Computed values

formula, space group, system, theory, remark, result, observed
ordered Ge₀.₂₅Si₀.₇₅, P4̄m2, -, GFN1-xTB (tight binding), -, bulk modulus B 81 GPa, -
Ba₂BiNbO₆, Pmm2, -, DFT (PBEsol), -, length of lattice vector a 4.079 Å; lattice constant b 7.993 Å; c-axis length 5.294 Å; ρ_calc 6.470 g/cm3; mean nearest-neighbour distance 2.119 Å, -
ahrensite (Fe₂SiO₄), -, -, DFT-LDA, doubtful: it includes the strain energy of another functional's geometry, E_form -1.97 eV per atom, "formation enthalpy = -1471.5 kJ/mol (γ, spinel, 298 K, evaluated from phase equilibrium and calorimetric data)"
TiSi, Cmmm, -, DFT-LDA, without LO-TO splitting, ω_max(Γ) 375 cm⁻¹, -
ordered Sn₀.₆₂₅Si₀.₃₇₅, P3m1, -1.5% biaxial strain in the (0001) plane, LAK, -, density of states within about 0.2 eV of the Fermi energy 0.130 states/eV per atom, -
WO3, P4/nmm, +3% shear strain between [001] and [110], DFT (PBE), doubtful, directionally averaged hole effective mass (harmonic mean) 1.682 m_e, -
CsTiBr₃, P6₃/mmc, +3% biaxial strain in the (0001) plane, DFT (PBEsol), -, relative change in the (0001) interplanar spacing -1.255 %, -
ferroelectric orthorhombic HfO₂, -, -1.5% biaxial strain in the (001) plane, DFT (PBEsol), -, elastic strain energy 8.038 meV atom⁻¹; half-trace of the in-plane stress tensor (compression negative) -7.702 GPa, -
Sc₄InAl₃N₈, C2/m, +0.5% uniaxial strain along [100], DFT (PBE), -, length of lattice vector a 13.75 Å; lattice constant b 3.074 Å; c-axis length 10.30 Å; ρ_calc 4.768 g/cm3; mean nearest-neighbour distance 2.129 Å; shortest center-to-vertex distance in the Al coordination polyhedron 2.057 Å, -
SrPbZr₂O₆, I4̄2m, +3% biaxial strain in the (001) plane, DFT (PBEsol), doubtful, CBM effective mass 0.49 m_e, -
MnFeCo, I4mm, +1% uniaxial strain along [100], DFT (PBEsol), -, density of states within about 0.2 eV of the Fermi energy 1.130 states/eV per atom; Fermi-surface average of vF 2.695 10⁵ m/s; largest local spin magnetic moment μ_spin 2.384 Bohr magnetons; elastic strain energy 0.492 meV atom⁻¹; axial stress under uniaxial loading (tensile positive) 1.428 GPa, -
Si₅CGe₄, R3m, +3% biaxial strain in the (0001) plane, GFN1-xTB (tight binding), -, density of states within about 0.2 eV of the Fermi energy 0.053 states/eV per atom; elastic strain energy 21.26 meV atom⁻¹; half-trace of the in-plane stress tensor (compression negative) 5.244 GPa, -
CdTe, P6₄22, -, SevenNet-0 (machine-learned potential), -, cell volume per atom 32.5 Å3/atom, CdTe (F-43m): volume = 34.01 Å³/atom (diffraction)
Li₄WO₄, I4/m, -, PET-OMAD-S (machine-learned potential), -, bulk modulus B 96 GPa, -
Si3Ge5, P-43m, +1% biaxial strain in the (001) plane, DFT (PBE), -, wavenumber of the lowest-lying optical phonon at the Brillouin zone centre (negative if imaginary) 87.65 cm⁻¹, -
GaTe, P6₃/mmc, on the lattice of GaSe, PBE+D3(BJ), -, wavenumber of the lowest-lying optical phonon at the Brillouin zone centre (negative if imaginary) 34.29 cm⁻¹, -
PbSi₂, C2/m, -0.8% biaxial strain in the (001) plane, DFT (PBE), -, longest Pb bond length in the first coordination shell 2.970 Å; relative change in the (001) interplanar spacing 0.612 %, -
ordered CdS₀.₈₇₅Se₀.₁₂₅, P3m1, +3% uniaxial strain along [1-100], DFT-LDA, -, cell volume per atom 24.5 Å3/atom, -
Mo2SeS3, -, sheet, HSE06@PBE, -, VBM depth below vacuum 5.85 eV, -
MnGeN₂, P3m1, +2% biaxial strain in the (0001) plane, DFT (PBEsol), not the ground state, net spin moment 0.71 μB per atom, -
Ga4TeSe3, P3m1, -3% biaxial strain in the (0001) plane, PBE+D3(BJ), -, length of lattice vector a 3.738 Å; c-axis length 16.36 Å; ρ_calc 5.398 g/cm3; mean nearest-neighbour distance 2.467 Å; shortest center-to-vertex distance in the Se coordination polyhedron 2.464 Å; longest Se bond length in the first coordination shell 2.467 Å, -
NiPd, P3̄m1, -1.5% uniaxial strain along [1-100], PET-OMat-S (machine-learned potential), -, elastic strain energy 1.513 meV atom⁻¹; axial stress under uniaxial loading (tensile positive) -2.397 GPa, -
Al₂TaNbN₄O₂, P1, -, DFT (PBE), -, length of lattice vector a 5.452 Å; lattice constant b 5.833 Å; c-axis length 5.841 Å; ρ_calc 4.170 g/cm3; mean nearest-neighbour distance 1.837 Å; shortest center-to-vertex distance in the N coordination polyhedron 1.868 Å, -
ordered GaP₀.₈As₀.₂, I4̄, -, DFT (PBEsol), -, stiffness matrix element C13 57.82 GPa; stiffness matrix element C33 129.4 GPa; stiffness matrix element C44 64.76 GPa; Poisson's ratio from the Hill-averaged bulk and shear moduli 0.241; HV (empirical estimate) 7.708 GPa; longitudinal acoustic velocity (polycrystalline average) 5.823 km s⁻¹, -
V2Fe7Pb4O17, P1, -, PBE+U, -, E_form -1.71 eV per atom, -
KScPBr, R3m, -, DFT (PBE), -, bulk modulus B 34 GPa, -
InSbSeTe₂, -, freestanding sheet, DFT (PBE), doubtful, VBM depth below vacuum 5.38 eV, -
ZrO₂, Pca2₁, -, DFT (PBEsol), -, theoretical Eg (direct) 3.882 eV, "ZrO2 (monoclinic, P21/c): smallest direct gap = 5.3 eV (electron energy loss spectroscopy)"
KI, Fm3̄m, at 3 GPa, r²SCAN+D3(BJ), -, cell volume per atom 37.0 Å3/atom, KI (Fm-3m) at ambient pressure: volume = 43.78 Å³/atom (diffraction)
K₂ZrWO₆, P4/mmm, at 12 GPa, r2SCAN meta-GGA, -, density of states within about 0.2 eV of the Fermi energy 0.093 states/eV per atom, -
Ge₂P₂Te, -, "freestanding sheet, -2.4% biaxial strain in its plane", DFT (PBEsol), -, mean nearest-neighbour distance 2.400 Å; out-of-plane distance between the outermost atoms 7.747 Å; shortest center-to-vertex distance in the Te coordination polyhedron 2.776 Å; longest Te bond length in the first coordination shell 2.776 Å, -
NaScSe₂, R3̄m, -, DFT-LDA, -, cell volume per atom 21.7 Å3/atom, -